{"formula": "NaBH₃", "sg": "P1̄, triclinic", "xc": "GGA-PBEsol", "bulk elastic modulus [GPa]": 24}
{"formula": "RuCu₅ intermetallic", "sg": "C2/m, monoclinic", "xc": "PET-OMAD-S (machine-learned potential)", "bulk elastic modulus [GPa]": 175}
{"formula": "zirconium gallium carbide (Zr₃GaC)", "sg": "Cmcm, orthorhombic", "xc": "SevenNet-l3i5 (machine-learned potential)", "bulk elastic modulus [GPa]": 119}
{"formula": "AgAl2In3Se8", "sg": "P-4", "xc": "r²SCAN", "bulk elastic modulus [GPa]": 33}
{"formula": "Cd3Al2GaAs3Se3", "sg": "Cm", "xc": "GGA-PBEsol", "bulk elastic modulus [GPa]": 61}
{"formula": "FeCo₈ intermetallic", "sg": "I4/mmm, tetragonal", "xc": "GGA-PBEsol", "bulk elastic modulus [GPa]": 239}
{"formula": "SrScCuSeTe₂", "sg": "Cmcm, orthorhombic", "xc": "PET-OMat-S (machine-learned potential)", "bulk elastic modulus [GPa]": 46}
{"formula": "LaPrMo₄Si₄C₂", "sg": "I4/mmm, tetragonal", "xc": "PET-OMat-S (machine-learned potential)", "bulk elastic modulus [GPa]": 162}
{"formula": "Nb₈In intermetallic", "sg": "I4/mmm, tetragonal", "xc": "PET-OMAD-S (machine-learned potential)", "bulk elastic modulus [GPa]": 142}
{"formula": "EuGe2-type BaSi₂", "xc": "r²SCAN", "bulk elastic modulus [GPa]": 54, "expt.": "BaSi2 (Pnma): bulk modulus 27.94 GPa (powder, high-pressure X-ray diffraction)"}
{"formula": "Ru₄Co intermetallic", "sg": "R3̄m, rhombohedral", "xc": "PET-OMat-S (machine-learned potential)", "bulk elastic modulus [GPa]": 255}
{"formula": "calcium aluminum fluoride (CaAlF₆)", "sg": "Fm3̄m, cubic", "xc": "SevenNet-0 (machine-learned potential)", "bulk elastic modulus [GPa]": 56}
{"formula": "LaCuIn intermetallic", "sg": "P6̄2m, hexagonal", "xc": "GGA-PBEsol", "bulk elastic modulus [GPa]": 69}
{"formula": "Sn₂Ge₂S₃Se₅", "sg": "Pm, monoclinic", "xc": "rVV10", "bulk elastic modulus [GPa]": 35}
{"formula": "V₅Ru₂Fe intermetallic", "sg": "I4/mmm, tetragonal", "xc": "SevenNet-0 (machine-learned potential)", "bulk elastic modulus [GPa]": 197}
{"formula": "Bi₂AsSe", "sg": "R3̄m, rhombohedral", "xc": "MACE-MPA-0 (machine-learned potential)", "remark": "doubtful: it relaxed to a cell whose proportions differ from the given one's by over 8%", "bulk elastic modulus [GPa]": 58}
{"formula": "strontium manganese nickel oxide (Sr₃MnNi₂O₉)", "sg": "P3̄m1, trigonal", "xc": "PET-OMat-S (machine-learned potential)", "bulk elastic modulus [GPa]": 113}
{"formula": "Sc₃Ru₂Ga intermetallic", "sg": "P4/mmm, tetragonal", "xc": "PET-MAD-S 1.6 (machine-learned potential)", "bulk elastic modulus [GPa]": 113}
{"formula": "Ag₄Cl₂IBr", "sg": "I4̄, tetragonal", "xc": "r²SCAN", "bulk elastic modulus [GPa]": 33}
{"formula": "Ca₃Pt₃NiPd₂Ge₆", "sg": "F222, orthorhombic", "xc": "GGA-PBEsol", "bulk elastic modulus [GPa]": 102}
{"formula": "Ti₅MoMn₆ intermetallic", "sg": "Immm, orthorhombic", "xc": "GGA-PBEsol", "bulk elastic modulus [GPa]": 215}
{"formula": "zirconium tantalum aluminum carbide (ZrTa₂AlC₄)", "sg": "P1, triclinic", "xc": "MACE-MPA-0 (machine-learned potential)", "bulk elastic modulus [GPa]": 282}
{"formula": "Rb₂ScSbTe₄", "sg": "P2/m, monoclinic", "xc": "GGA-PBEsol", "bulk elastic modulus [GPa]": 31}
{"formula": "hafnium zirconium iridium antimonide (Hf₃ZrIr₄Sb₄)", "sg": "P4̄2m, tetragonal", "xc": "PET-OMat-S (machine-learned potential)", "bulk elastic modulus [GPa]": 144}
{"formula": "Sr3Zn3Si2Ge", "sg": "R32", "xc": "r²SCAN", "bulk elastic modulus [GPa]": 54}
{"formula": "CaCu₂Al intermetallic", "sg": "R3m, rhombohedral", "xc": "GGA-PBEsol", "bulk elastic modulus [GPa]": 59}
{"formula": "Ca₄PdAu₃Al₄Ge₄", "sg": "R3m, rhombohedral", "xc": "PET-MAD-S 1.6 (machine-learned potential)", "bulk elastic modulus [GPa]": 67}
{"formula": "zirconium antimonide (Zr₃Sb₄)", "sg": "I4/mmm, tetragonal", "xc": "PET-MAD-S 1.6 (machine-learned potential)", "bulk elastic modulus [GPa]": 66}
{"formula": "BaSr2CaS4", "sg": "Cmmm", "xc": "GAM", "bulk elastic modulus [GPa]": 47}
{"formula": "SrAg₂SeTe", "sg": "P3m1, trigonal", "xc": "MACE-MPA-0 (machine-learned potential)", "bulk elastic modulus [GPa]": 41}
{"formula": "Li2SrPH", "sg": "Cmcm", "xc": "GGA-PBEsol", "bulk elastic modulus [GPa]": 43}
{"formula": "TaW₂ intermetallic", "sg": "P2₁/m, monoclinic", "xc": "r²SCAN", "bulk elastic modulus [GPa]": 278}